Calculated properties

| Compound | Symmetry | System | experimental value | Method | Remark | Result |
|---|---|---|---|---|---|---|
| NbGeW2Si2 | Amm2 | - | - | r2SCAN | - | density of states within about 0.2 eV of the Fermi level 0.553 states/eV per atom |
| FeAu9Zn2 | P4/mmm | - | - | PET-OMat-S (machine-learned potential) | - | bulk modulus 126 GPa |
| C10H8I2N2Pt | C2/c | P = 2 GPa | - | HSE03 | doubtful | hole mass (harmonic mean over directions) 2.013 m_e |
| Ba2MnS3 | Pnma | keeping the Ba2ZnS3 lattice | - | r2SCAN | - | net moment 0.83 μB per atom |
| Pd5Ge | C2/m | - | - | r2SCAN | - | lattice constant a 5.545 Å; lattice constant b 7.730 Å; lattice constant c 8.477 Å; density 11.16 g/cm³; mean distance to the nearest neighbour 2.504 Å; β of the conventional cell 98.07 ° |
| Sr2ZrO2Se2 | I4/mmm | keeping the Sr2ZrO2S2 lattice | - | TASK | - | median energy of the optical transitions 7.765 eV |
| Co3GaC | Pm-3m | - | - | HSEsol+SOC | - | volume 9.7 Å³ per atom |
| LiLa2NbO6 | P21/c | under uniaxial strain of +1% in the [001] direction, other dimensions fixed | - | r2SCAN | - | mean distance to the nearest neighbour 2.087 Å; shortest distance from La to its first shell of neighbours 2.389 Å; longest distance from La to its first shell of neighbours 2.840 Å |
| YCo2Mg3 | P6/mmm | - | - | MACE-MPA-0 (machine-learned potential) | - | bulk modulus 58 GPa |
| C6N12O16 | P21/c | - | - | rVV10 | - | calculated smallest direct gap 2.556 eV |
| CaBeAsH | P3m1 | keeping the CaBePH lattice | - | HSEsol | - | calculated smallest direct gap 2.862 eV; hole mass (harmonic mean over directions) 0.385 m_e |
| Ge6Si3C | R3m | - | - | r2SCAN | - | lattice constant a 3.827 Å; lattice constant c 46.88 Å; density 4.459 g/cm³; mean distance to the nearest neighbour 2.282 Å |
| palmierite-type Ba3Nb2O8 | R-3m | - | volume 17.29 Å³/atom (diffraction) | r2SCAN | - | volume 17.4 Å³ per atom |
| SnCl3Br | Pmn21 | P = 2 GPa | - | MACE-MPA-0+D3(BJ) (machine-learned potential) | - | volume 28.7 Å³ per atom |
| V5RhAl2 | P-4m2 | - | - | r2SCAN | - | density 6.315 g/cm³; mean distance to the nearest neighbour 2.428 Å; lattice constant a 4.737 Å; lattice constant c 4.823 Å; mean distance from the Al site to its 12 nearest neighbours 2.664 Å |
| CdBiAsO5 | P-1 | biaxially strained by -1.5% in the (001) plane | - | MACE-MPA-0 (machine-learned potential) | - | volume 15.1 Å³ per atom |